{"compound": "Al2Ir", "space_group": "No. 47", "system": "on the lattice of Al2Cu", "method": "DFT (r2SCAN)", "remark": "doubtful", "mean density of states in a window of roughly ±0.2 eV centred on E_F [states/eV per atom]": 0.301}
{"compound": "wurtzite BeSe", "space_group": "P63mc", "system": "+3% biaxial strain in the (11-20) plane", "measured": "unstrained BeSe (adamantine, F-43m): band gap = 4.3 eV (300 K)", "method": "DD-r²SCANH", "calculated bandgap [eV]": 4.5}
{"compound": "LuTaN2O", "space_group": "No. 46", "method": "DFT-PBEsol", "frequency of the lowest Γ-point optical mode (negative values denote imaginary frequencies) [cm⁻¹]": 67.02, "relative permittivity ε_r (electronic contribution, averaged over directions)": 10.34, "n_∞ (orientational average)": 3.216}
{"compound": "BaPdZn2", "space_group": "R-3m", "method": "DFT-PBEsol", "frequency of the lowest Γ-point optical mode (negative values denote imaginary frequencies) [cm⁻¹]": 52.75}
{"compound": "NiZnGe", "space_group": "No. 74", "method": "PBEsol+DMFT", "long-time d-shell moment in the paramagnet (maximum over sites) [μB]": 0.048, "maximum instantaneous local moment of a d shell [μB]": 0.935, "QP mass enhancement": 1.114}
{"compound": "Mo4ZnAlC2", "space_group": "No. 187", "method": "PET-MAD-S 1.6 (machine-learned potential)", "C44 [GPa]": 110.5, "isotropic Poisson ratio (VRH)": 0.259, "longitudinal wave speed c_L in a polycrystal [km/s]": 6.110, "shear sound speed (polycrystalline) [km/s]": 3.483, "Debye temperature derived from elastic moduli [K]": 485.5}
{"compound": "BaRh2GaP", "space_group": "No. 42", "method": "PBEsol+DMFT", "long-time d-shell moment in the paramagnet (maximum over sites) [μB]": 0.036, "maximum instantaneous local moment of a d shell [μB]": 1.169, "QP mass enhancement": 1.053}
{"compound": "PtGe2", "space_group": "No. 58", "method": "TPSS", "ΔE_f [eV atom⁻¹]": -0.3}
{"compound": "Ag2ZnSiO4", "space_group": "No. 121", "measured": "Ag2ZnSiO4 (Pc): volume = 12.98 Å³/atom (diffraction)", "method": "r²SCAN+rVV10", "volume per atom [Å³/atom]": 13}
{"compound": "CdAg", "space_group": "No. 141", "system": "on the lattice of AuAg", "measured": "unstrained CdAg (Pm-3m): resistivity = 6.6 μΩ cm (298 K)", "method": "DFT-PBEsol", "electrical resistivity at 300 K [uOhm cm]": 3}
{"compound": "CoSb2-type IrN2", "system": "+0.75% uniaxial strain along [100]", "method": "PET-OMat-S (machine-learned potential)", "frequency of the lowest Γ-point optical mode (negative values denote imaginary frequencies) [cm⁻¹]": 172.8}
{"compound": "Co2Ni3Ru3", "space_group": "No. 71", "method": "SevenNet-0 (machine-learned potential)", "shear sound speed (polycrystalline) [km/s]": 2.246, "Debye temperature derived from elastic moduli [K]": 330.9}
{"compound": "Mg4Rh3Ni", "space_group": "No. 166", "method": "DFT (LDA)", "mean density of states in a window of roughly ±0.2 eV centred on E_F [states/eV per atom]": 0.498}
{"compound": "HfFeNiSi2", "space_group": "No. 119", "system": "-2.4% uniaxial strain along [001]", "method": "hybrid DFT (HSE06)", "remark": "without LO-TO splitting", "highest optical phonon frequency at Γ [cm⁻¹]": 567}
{"compound": "LiBaAlBi2", "space_group": "I-4m2", "method": "hybrid DFT (HSE06)", "calculated bandgap [eV]": 0.3}
{"compound": "corundum V2O3", "space_group": "R-3c", "system": "+1% biaxial strain in the (11-20) plane", "method": "DFT-PBEsol", "remark": "without LO-TO splitting", "highest optical phonon frequency at Γ [cm⁻¹]": 618}